First-principles data

Task: estimate the GGA-PBEsol result for WGeSi (P4/mmm).
Answer: calculated energy gap 0.0 eV

Task: estimate the GLLB-SC result for HgMg₃S₃Se (P3m1, no. 156).
Answer: reciprocal of the direction-averaged inverse hole effective mass 0.521 m_0

Task: estimate the GGA-PBEsol result for Fe7CoNi6 (P4/mmm) (-1.2% uniaxial strain along [001]).
Answer: lattice parameter along the a axis 2.477 Å, unit cell dimension c 24.43 Å, theoretical density 8.885 g cm⁻³, nearest-neighbor distance averaged over all atoms 2.470 Å, shortest bond length from Co to its first coordination sphere 2.459 Å and largest Co–ligand distance in the first coordination shell 2.477 Å

As measured, InP (P63mc) has a band gap of 1.42 eV (nanostructure, 300 K, photoluminescence).
Q: What does GGA-PBEsol give for WZ InP?
A: The calculated energy gap is 0.6 eV.